Simulation summary

PBEsol run on monoclinic AlNaSe2 in #15, (001) plane strained biaxially by +1.6%, remaining dimensions unchanged finished: energy difference ΔE with respect to the unstrained lattice = 1.303 meV atom⁻¹, average in-plane stress (σ_xx + σ_yy)/2 (tensile > 0) = 0.666 GPa
HSE06 run on rhombohedral GaTi2N in #166, pressurized to 5 GPa finished: lowest zone-center optical phonon frequency (negative if imaginary) = 140.9 cm-1
PBEsol run on tetragonal Ba2LiNTe in #123 finished: V/N = 26.6 A^3/atom
LAK run on orthorhombic MoP2 in #36 finished: theoretical bandgap = 0.00 eV [experimental value: band gap 0 eV (orthorhombic Cmc21, metallic, no gap)]
mBEEF run on tetragonal Sc2O2ClI in #99 finished: conduction-band effective mass = 2.85 m0
HSE06 run on orthorhombic IrRu5Nb2 in #38, with the lattice vectors of V2Ru5Ir finished: electronic DOS in a window of about ±0.2 eV centered on the Fermi energy = 0.744 states/eV per atom
vdW-DF-C09 run on tetragonal HfVCN in #129 (remark: doubtful: it includes the strain energy of another functional's geometry) finished: E_form = -1.35 eV per atom
r2SCAN run on tetragonal HgCdZn2S4 in #111 finished: E_form = -0.74 eV per atom
PBEsol run on CaCuTeF in P4/nmm, +0.75% biaxial strain in the (001) plane finished: energy difference ΔE with respect to the unstrained lattice = 0.539 meV atom⁻¹, average in-plane stress (σ_xx + σ_yy)/2 (tensile > 0) = 0.697 GPa
r2SCAN run on trigonal Co2CeMgP2 in #164 (remark: without LO-TO splitting) finished: highest Γ-point phonon frequency = 413 cm-1
HSE06 run on CaBeF4 in I41/a finished: theoretical E_g^dir = 10.37 eV
LDA run on ilmenite-type SnZnO3 in #148, under biaxial strain of -3% in the (0001) plane finished: theoretical E_g^dir = 1.739 eV [experimental value: unstrained SnZnO3 (R-3): band gap 3.7 eV (powder, optical absorption)]
HSE06 run on RbLiWO4 in I-4, -3.6% uniaxial strain along [001] finished: length of lattice vector a = 5.840 Å, unit-cell parameter c = 7.737 Å, density = 4.282 g/cm³, mean NN distance = 1.970 Å, shortest Rb–neighbor distance in the first coordination shell = 3.003 Å, distance from Rb to its farthest first-shell neighbor = 3.503 Å
mBEEF run on monoclinic Al2Ga2As3Sb in #5, under biaxial strain of -2% in the (001) plane finished: average in-plane stress (σ_xx + σ_yy)/2 (tensile > 0) = -2.825 GPa
HSE06 run on rhombohedral Zn2Cd2CaSe5 in #160 (remark: without LO-TO splitting) finished: highest Γ-point phonon frequency = 267 cm-1
SevenNet-0 (machine-learned potential) run on hexagonal AlNbZrC in #187 (remark: without LO-TO splitting) finished: highest Γ-point phonon frequency = 527 cm-1
PET-OMat-S (machine-learned potential) run on cubic InAu4Sr in #216 finished: aggregate compressional wave velocity V_P = 2.805 km/s, S-wave velocity of the polycrystalline material = 1.080 km/s, Debye temperature from elastic constants = 130.2 K
SCAN+rVV10 run on trigonal In2Au3Ni in #164 finished: electronic DOS in a window of about ±0.2 eV centered on the Fermi energy = 0.323 states/eV per atom
PET-OMat-S (machine-learned potential) run on monoclinic Ga2AlLa3Mg3Si3 in #5 finished: lowest zone-center optical phonon frequency (negative if imaginary) = 59.18 cm-1
r2SCAN run on Ti2PtPd in Cmmm finished: theoretical bandgap = 0.00 eV
PBEsol on HSE06 bands with spin–orbit coupling run on tetragonal LiNaRb2Te2 in #115 finished: isotropically averaged electron mobility μ_e at 300 K = 89.32 cm2/V·s, basal-plane electron mobility at 300 K = 88.28 cm2/V·s, c-axis electron mobility at 300 K = 91.41 cm2/V·s
HSE06 run on orthorhombic ZnHgS2 in #33, under biaxial strain of +2% in the (001) plane finished: theoretical bandgap = 1.68 eV
PBEsol run on Mn3Co4Ge in I4/mmm, +1.6% biaxial strain in the (100) plane, other dimensions held (remark: without LO-TO splitting) finished: highest Γ-point phonon frequency = 289 cm-1
BEEF-vdW run on monoclinic Mg3LiRbO4 in #8 (remark: doubtful) finished: reciprocal of the direction-averaged inverse hole effective mass = 5.154 m0